wurtzite BeO
functional: r2SCAN-L
calculated band gap: 8.08 eV
observed: band gap 10.6 eV (wurtzite)

Y4AsS3 in I4/mmm, no. 139
functional: HSE12s
calculated band gap: 0.00 eV

SbOCl in P4/nmm, no. 129
functional: RS-DDH
calculated band gap: 2.83 eV

Sn2PbSi in P-6m2, no. 187, -3% strain applied along the [0001] axis
functional: HSEsol
calculated band gap: 0.00 eV